{"formula": "ScFeO3", "sg": "R-3c", "xc": "DFT-r2SCAN", "enthalpy of formation [eV atom⁻¹]": -2.56}
{"formula": "orthorhombic Ba3SiSe", "sg": "Imma", "xc": "WC", "remark": "doubtful: it includes the strain energy of another functional's geometry", "enthalpy of formation [eV atom⁻¹]": -0.87}
{"formula": "Hf2VSe4Te2", "sg": "P3m1", "xc": "r²SCAN+D3(BJ)", "remark": "doubtful: it includes the strain energy of another functional's geometry", "enthalpy of formation [eV atom⁻¹]": -1.03}
{"formula": "Cu3AlGa2Te6", "sg": "Cm", "case": "Cm order with 40% unlike pairs", "xc": "BEEF-vdW", "remark": "doubtful: it includes the strain energy of another functional's geometry", "enthalpy of formation [eV atom⁻¹]": -0.23}
{"formula": "tetragonal Ba2AlPbS6", "sg": "P4/mmm", "xc": "SCAN+rVV10", "remark": "doubtful: it includes the strain energy of another functional's geometry", "enthalpy of formation [eV atom⁻¹]": -1.20}
{"formula": "trigonal MgZn5S5Se", "sg": "P3m1", "xc": "DFT (LDA)", "enthalpy of formation [eV atom⁻¹]": -0.93}
{"formula": "hexagonal Ti4PbSiC2", "sg": "P-6m2", "xc": "DFT-r2SCAN", "enthalpy of formation [eV atom⁻¹]": -0.79}
{"formula": "rhombohedral YNiAl4Sn2", "sg": "R-3m", "xc": "r²SCAN+rVV10", "enthalpy of formation [eV atom⁻¹]": -0.39}
{"formula": "monoclinic ZrWS4", "sg": "P2/m", "xc": "rev-vdW-DF2", "enthalpy of formation [eV atom⁻¹]": -1.12}
{"formula": "tetragonal Cs3MnCl5", "sg": "I4/mcm", "xc": "DFT (LDA)", "remark": "doubtful: it includes the strain energy of another functional's geometry", "enthalpy of formation [eV atom⁻¹]": -1.79}
{"formula": "Sn2SSe3", "sg": "Pmn21", "xc": "rev-vdW-DF2", "enthalpy of formation [eV atom⁻¹]": -0.38}
{"formula": "TiHfIn", "sg": "P4/nmm", "xc": "MACE-MPA-0 (machine-learned potential)", "enthalpy of formation [eV atom⁻¹]": 0.02}
{"formula": "tetragonal Fe4Co3", "sg": "I4/mmm", "xc": "SevenNet-0 (machine-learned potential)", "enthalpy of formation [eV atom⁻¹]": -0.06}
{"formula": "SrCd2InGe", "sg": "I4mm", "xc": "DFT-HSE06", "remark": "doubtful: it includes the strain energy of another functional's geometry", "enthalpy of formation [eV atom⁻¹]": -0.34}
{"formula": "cubic TiAg", "sg": "Pm-3m", "xc": "DFT-PBEsol", "enthalpy of formation [eV atom⁻¹]": 0.12, "experimental value": "TiAg (P4/nmm): formation enthalpy -3.199 kJ/mol (powder, direct synthesis calorimetry)"}
{"formula": "rhombohedral FeZnGe2O6", "sg": "R3", "xc": "DFT-r2SCAN", "enthalpy of formation [eV atom⁻¹]": -1.69}
{"formula": "monoclinic Sn2ZnO3", "sg": "P21/m", "xc": "DFT (LDA)", "remark": "doubtful: it includes the strain energy of another functional's geometry", "enthalpy of formation [eV atom⁻¹]": -1.42}
{"formula": "trigonal InSnCu2", "sg": "P-3m1", "case": "25% unlike-species pairs, P-3m1 ordering", "xc": "r²SCAN+SOC", "remark": "doubtful: it includes the strain energy of another functional's geometry", "enthalpy of formation [eV atom⁻¹]": 0.01}
{"formula": "orthorhombic RuCo", "sg": "Pmma", "xc": "DFT-r2SCAN", "enthalpy of formation [eV atom⁻¹]": 0.18}
{"formula": "hexagonal ScPd6Pb2", "sg": "P-62m", "xc": "PET-MAD-S 1.6 (machine-learned potential)", "enthalpy of formation [eV atom⁻¹]": -0.44}
{"formula": "tetragonal Ta2MnRu3", "sg": "P4/mmm", "xc": "mBEEF", "remark": "doubtful: it includes the strain energy of another functional's geometry", "enthalpy of formation [eV atom⁻¹]": -0.41}
{"formula": "Pt6GeSi2", "sg": "Fmmm", "xc": "rSCAN", "remark": "doubtful: it includes the strain energy of another functional's geometry", "enthalpy of formation [eV atom⁻¹]": -0.63}
{"formula": "trigonal Pb3Zn3S2Se4", "sg": "P3m1", "xc": "optB88-vdW", "enthalpy of formation [eV atom⁻¹]": -0.58}
{"formula": "Zn4S2SeTe", "sg": "P3m1", "xc": "DFT (LDA)", "remark": "doubtful: it includes the strain energy of another functional's geometry", "enthalpy of formation [eV atom⁻¹]": -0.68}